## ordered Cd$_{0.2}$Zn$_{0.8}$S$_{0.4}$Se$_{0.6}$ (R3m)
DFT (PBEsol) results
elastic Debye temperature θ$_D$: 272.0 K

## ordered Hf$_{0.5}$Ti$_{0.5}$TaGe (I4mm)
PBEsol+DMFT results
maximum dynamically screened moment of a d shell in the paramagnetic state: 0.079 μB
max. instantaneous d moment: 1.617 μB
quasiparticle mass renormalization: 1.064

## MgHfZrPd (P4mm)
DFT (PBEsol) results
density of states within about 0.2 eV of the Fermi energy: 0.564 states/eV per atom
average v$_F$: 4.587 10⁵ m/s
G$_{VRH}$: 45.38 GPa
Hill Young's modulus E$_H$: 117.2 GPa
elastic stiffness c11: 162.5 GPa
elastic stiffness c12: 65.77 GPa

## Nb$_2$VC$_2$ (C2/m), (001) slab, 22.1 Å thin film
HISS results
remark: doubtful: it includes the strain energy of another functional's geometry
surface energy per unit area: 2.83 J/m2

## Rb$_2$KTlI$_4$ (P2/m), neutral Tl vacancy, calculated in a cell of 32 atoms
r2SCAN meta-GGA results
average nearest-neighbor outward relaxation at the defect site: 0.148 Å
maximum host-atom displacement Δr$_{max}$: 0.198 Å

## Ba2P (Fd-3m), (001) surface, 9.8 Å film
PBEsol+D3(BJ)-ATM results
theoretical bandgap: 0.00 eV

## Y$_2$HfN$_3$ (I4/mmm), (110) slab, 9.5 Å thin film
rev-vdW-DF2 results
density of states within about 0.2 eV of the Fermi energy: 0.199 states/eV per atom

## SrCuBiS3 (P21/m)
PBEsol+D3(BJ) results
remark: doubtful
conduction-band effective mass: 0.47 m_0

## Ba$_4$PdAg$_3$ (Pmm2), Pd-site Au, 1 of 4 replaced
DFT (PBEsol) results
density of states within about 0.4 eV of the Fermi energy: 0.702 states/eV per atom

## FeCoPt$_2$ (I4/mmm), (100) slab, 3.8 Å thin film
HSE06 hybrid DFT results
remark: doubtful: the result may have an error that comes from the set-up or the analysis
largest local spin magnetic moment μ$_{spin}$: 3.553 μB

## Ta$_4$CoP (P4/mcc), P-site Te, 1 of 4 replaced
r2SCAN+rVV10 results
ΔE$_{sub}$: 3.73 eV

## LiAlSe2 (I-42d), neutral Se vacancy defect (Vac_Se), 32-atom cell
TASK results
theoretical width of the largest electronic gap close to E$_F$: 3.875 eV
theoretical occupied-unoccupied gap: 3.875 eV
expt.: undoped LiAlSe2 (Pna21): band gap = 3.6 eV (powder, optical band gap)

## ScHf$_4$Zn$_5$ (P4/mmm), (110) slab, 6.9 Å thin film
HSE06 hybrid DFT results
density of states within about 0.2 eV of the Fermi energy: 0.628 states/eV per atom

## Co$_2$PdNi (I$\bar{4}$m2), (100) slab, 5.4 Å thin film
BLYP results
remark: doubtful: it includes the strain energy of another functional's geometry
surface energy per unit area: 1.68 J/m2

## BaFeS$_2$O$_8$ (P$\bar{3}$), neutral O vacancy (3-fold site), calculated in a cell of 36 atoms
r2SCAN+rVV10 results
total magnetic moment per cell: 12 μB
largest local spin magnetic moment μ$_{spin}$: 3.530 μB

## CaRuBi$_2$O$_8$ (P2/m), neutral Bi vacancy, calculated in a cell of 24 atoms
HSE06 hybrid DFT results
density of states within about 0.4 eV of the Fermi energy: 0.172 states/eV per atom

## Hf$_2$TiCu$_4$Si$_4$ (Immm)
SOGGA11 results
remark: doubtful: it includes the strain energy of another functional's geometry
excess enthalpy over a mechanical mixture of Immm Hf$_3$Cu$_4$Si$_4$ and Immm Ti$_3$Cu$_4$Si$_4$: 9.925 meV atom⁻¹

## RbCl$_2$ (I4/mmm), (100) slab, 11.2 Å thin film
TASK results
ionisation energy: 5.75 eV

## ScHfZr$_2$ (P4/mmm), neutral Sc vacancy, calculated in a cell of 32 atoms
vdW-DF-cx results
density of states within about 0.4 eV of the Fermi energy: 1.451 states/eV per atom

## L10 MnPd (P4/mmm), Mg substituting for Mn, 1 in 16
PBEsol+DMFT results
maximum dynamically screened moment of a d shell in the paramagnetic state: 3.987 μB
max. instantaneous d moment: 4.067 μB

## Ga4Al2BP7 (R3m), neutral Ga vacancy (site 3 of 4), 56-atom cell
r2SCAN meta-GGA results
average nearest-neighbor outward relaxation at the defect site: -0.075 Å
maximum host-atom displacement Δr$_{max}$: 0.108 Å

## Ag$_2$CuPS$_4$ (I$\bar{4}$), (100) slab, 13.8 Å thin film
HSE06 hybrid DFT results
theoretical min. direct gap: 2.842 eV

## CdHgTe2 (I-42d), (110) surface, 13.8 Å film
BLYP results
theoretical min. direct gap: 0.809 eV

## Hf$_3$S$_2$SeTe$_3$ (Cm), 2D slab, 2 monolayers
rev-vdW-DF2 results
density of states within about 0.2 eV of the Fermi energy: 0.155 states/eV per atom